Measurements on KTaO3 (Pm-3m) find a highest zone-centre phonon of 543 cm⁻¹ (powder, 300 K, infrared reflectivity). Within r2SCAN meta-GGA, KTaO$_3$ (potassium tantalum oxide) (Fd-3m) (remark: without LO-TO splitting) is found to have a highest zone-center phonon of 881 cm⁻¹.

InSn$_4$Sb$_7$ (P-3m1) was studied in r²SCAN+rVV10, where its volume equals 29.0 Å³ per atom.

Mg13HgSi7 (R3) (temperature: 300, bands: hse06, carriers: holes, doping: 19) was studied in r²SCAN's bands fitted to HSE06's (with spin-orbit coupling), where its band gap of the bands used, in HSE06 with spin-orbit coupling equals 0.44 eV.

MgAl2SiAs4 (I-42m) (temperature: 300) was studied in r2SCAN meta-GGA, where its lattice thermal conductivity along c at 300 K by the Boltzmann equation in r2SCAN equals 37.38 W/(m K).